crystal  symmetry  system  functional  remark  result  experimental value
Ru2PtGa3  -  (010) slab, roughly 13 Å in thickness, a {110} face of the cubic parent, outermost ruthenium substituted with iridium  PBEsol  -  mean NN distance 2.577 Å; height difference Δz between the highest and lowest atoms 11.15 Å; nearest-neighbour separation between a substitutional atom and the host film 2.529 Å  -
RhPd2Cu5  Fmmm  point defect Pt_Rh, site fraction 1/4  PBEsol  -  density of electronic states g(E) within roughly 0.4 eV on either side of the Fermi level 0.892 states/eV per atom  -
Mn2CoZn  F-43m  -  LDA  -  calculated energy gap 0.00 eV  -
VWGeSi3  P4mm  -  PBEsol+DMFT  -  largest long-lived d-shell local moment in the paramagnetic state 0.166 μ_B; instantaneous d-shell moment (maximum over sites) 1.818 μ_B; effective mass enhancement 1.127  -
Fe7Ir(100) surface  I4/mmm  4.0 Å thick  r2SCAN+rVV10  doubtful: it includes the strain energy of another functional's geometry  γ_surf 2.80 J/m^2  -
MnFeAl2  Fm-3m  -  LDA  -  net magnetization 0.64 μ_B/atom  MnFeAl2 (alloy, Pm-3m): saturation moment per atom 0.44 μB (2 K, SQUID)
Ag2S3  Fdd2  (100) surface, 9.0 Å film  LDA  doubtful: it includes the strain energy of another functional's geometry  γ_surf 0.42 J/m^2  -
Ag5F3Br2(100) surface  C2/m  20.6 Å thick  HSEsol+SOC  -  calculated energy gap 0.98 eV  -
Ga7Te10  R32  point defect In_Ga (site 1 of 3), site fraction 1/14  LDA  doubtful: it includes the strain energy of another functional's geometry  energy of substitution 0.09 eV  -
ZrWAg  P4/nmm  -  r2SCAN+SOC  -  density of electronic states g(E) within roughly 0.4 eV on either side of the Fermi level 0.587 states/eV per atom  -
BaIrRhB2  I-4m2  point defect P_B, site fraction 1/10  optB88-vdW  -  density of electronic states g(E) within roughly 0.4 eV on either side of the Fermi level 0.286 states/eV per atom  -
V2Mn3Ru3  R3m  neutral point defect v_Mn (next to 3 Mn, 5 Ru and 6 V), 32-site supercell, all Δμ = 0 relative to the elemental phases  PET-OMat-S (machine-learned potential)  -  formation energy 1.86 eV  -
V5Mo2(100) surface  C2/m  13.4 Å thick  PBEsol  -  γ_surf 3.19 J/m^2  -
W5Si3  C2/c  -  r2SCAN  -  density of electronic states g(E) within roughly 0.4 eV on either side of the Fermi level 0.558 states/eV per atom  -
potassium hexafluorobromate  R-3m  -  HISS+SOC  -  calculated energy gap 5.52 eV  -
L12 Ni3Sn  Pm-3m  -  r2SCAN  -  density of electronic states g(E) within roughly 0.4 eV on either side of the Fermi level 0.775 states/eV per atom  -
Ni4Cu3Al  Pmm2  Hg substituting for Al, 1 in 4  HSE06  -  density of electronic states g(E) within roughly 0.4 eV on either side of the Fermi level 0.481 states/eV per atom  -
D03 Fe3Ga  -  point defect Os_Fe (next to 8 Fe), site fraction 1/24  r2SCAN+rVV10  -  density of electronic states g(E) within roughly 0.4 eV on either side of the Fermi level 0.756 states/eV per atom; spin polarisation near the Fermi level -54.25 %; total spin magnetic moment of the cell 59.81 μ_B; maximum local spin moment 2.749 μ_B  -
PtPd3(11-20) surface  P-6m2  4.1 Å thick  HSEsol  -  vacuum work function 4.69 eV  -
Ga7Al7O12F2  P-1  intermediate pair  r2SCAN  doubtful  pair binding energy (negative = bound) -0.149 eV  -
Ir2RhAl8  -  (001) slab, ~11 Å thick, indexed on the ordered crystal's axes, outermost Al replaced by Pt  HSEsol  -  calculated energy gap 0.00 eV  -
BaMg2AuSi  I4mm  -  r2SCAN  -  density of electronic states g(E) within roughly 0.4 eV on either side of the Fermi level 0.393 states/eV per atom  -
RbCdCO3F  P-6c2  point defect Cs_Rb, site fraction 1/6  M06-SX  -  calculated largest gap near E_F 5.388 eV; calculated E_LUMO − E_HOMO 5.388 eV  undoped RbCdCO3F (P-6c2): band gap 5.35 eV (optical absorption edge)
ScFe3  R-3m  point defect Al_Fe (site 2 of 3), 2.78% Al substitution  r2SCAN  -  unit cell dimension a 4.978 Å; unit cell dimension c 23.96 Å; average distance from the dopant site to its 6 nearest neighbors 2.489 Å; atomic volume change ΔΩ/Ω_0 0.389 %  -